Simulation summary

Hf2Ge [I4/mcm, #140], uniaxially strained by +1.5% along [100] / DFT (r2SCAN) / total EPC strength λ: 0.313 / conduction-electron mean free path at 300 K: 9.537 nm
TiNiSi2 [Pmn21, #31] / DFT (PBEsol) / total EPC strength λ: 0.259 / conduction-electron mean free path at 300 K: 6.114 nm
CaRh2B2 [Fddd, #70] / DFT (r2SCAN) / total EPC strength λ: 0.222 / conduction-electron mean free path at 300 K: 11.38 nm
LaYPtGe [Amm2] / DFT (r2SCAN) / total EPC strength λ: 0.288 / conduction-electron mean free path at 300 K: 8.251 nm
A15 Ti3Au / DFT (PBEsol) / total EPC strength λ: 0.382 / conduction-electron mean free path at 300 K: 3.865 nm
AuAg [Fd-3m, #227] / DFT (PBEsol) / total EPC strength λ: 0.161 / conduction-electron mean free path at 300 K: 35.69 nm
gamma-MgAgSb / DFT (PBEsol) / total EPC strength λ: 0.203 / conduction-electron mean free path at 300 K: 16.36 nm
MgSi [Pnma, #62] / DFT (PBEsol) / total EPC strength λ: 0.519 / conduction-electron mean free path at 300 K: 5.726 nm
PtCd2 [Cmcm, #63], lattice parameters set to PtAg2 values / DFT (r2SCAN) / total EPC strength λ: 0.230 / conduction-electron mean free path at 300 K: 21.16 nm
GeSi2C2Sn [P3m1, #156], strained +3.6% in shear between [1-100] and [11-20] / DFT (PBEsol) (remark: doubtful: the k-mesh, or the interpolation on it, may be too coarse) / total EPC strength λ: 0.340
HfNb2WP4 [Pmm2, #25] / DFT (r2SCAN) (remark: doubtful) / total EPC strength λ: 0.362 / conduction-electron mean free path at 300 K: 7.174 nm
Ba2GaSn [Amm2] / DFT (r2SCAN) (remark: doubtful) / total EPC strength λ: 0.847 / conduction-electron mean free path at 300 K: 1.717 nm
MoCu3 [Pmm2, #25] / DFT (PBEsol) / total EPC strength λ: 0.624 / conduction-electron mean free path at 300 K: 3.798 nm
BaSr [P63/mmc, #194] / DFT (r2SCAN) (remark: doubtful: two programs disagree under PBEsol) / total EPC strength λ: 0.199
SrCu4In [F-43m, #216], lattice parameters set to CaCu4In values / DFT (PBEsol) / total EPC strength λ: 0.277 / conduction-electron mean free path at 300 K: 9.030 nm
Ga2AlN2P [P3m1, #156], +1% isotropic strain within the (11-20) plane / DFT (r2SCAN) (remark: doubtful) / total EPC strength λ: 0.163 / conduction-electron mean free path at 300 K: 41.10 nm
Ti2MoSi [Ama2, #40] / DFT (r2SCAN) (remark: doubtful) / total EPC strength λ: 0.896 / conduction-electron mean free path at 300 K: 1.279 nm
Y2AgSn [Amm2, #38] / DFT (r2SCAN) / total EPC strength λ: 0.219 / conduction-electron mean free path at 300 K: 7.131 nm
La2Zn2Sn [Immm, #71] / DFT (r2SCAN) / total EPC strength λ: 1.395 / conduction-electron mean free path at 300 K: 1.785 nm
Mo2CSi [Imm2, #44] / DFT (PBEsol) (remark: doubtful: the cells may differ in a second way, such as a distortion that only some of them made, so their differences needn't come from the stated change) / total EPC strength λ: 0.723 / conduction-electron mean free path at 300 K: 2.879 nm
HfTiC [Pmn21, #31] / DFT (r2SCAN) / total EPC strength λ: 0.392 / conduction-electron mean free path at 300 K: 4.625 nm
rock-salt TaC, -1.6% isotropic strain within the (110) plane / DFT (r2SCAN) / total EPC strength λ: 0.917 / conduction-electron mean free path at 300 K: 4.069 nm [experiment: unstrained TaC (rock salt, Fm-3m): electron–phonon coupling constant 0.65 (powder, by McMillan's formula, specific heat and Tc with McMillan formula)]
Pt2IrZn [Cmmm, #65], lattice parameters set to Pt2NiZn values / DFT (PBEsol) / total EPC strength λ: 0.354 / conduction-electron mean free path at 300 K: 8.442 nm
TiAu5 [P-62m, #189] / DFT (r2SCAN) (remark: doubtful) / total EPC strength λ: 0.503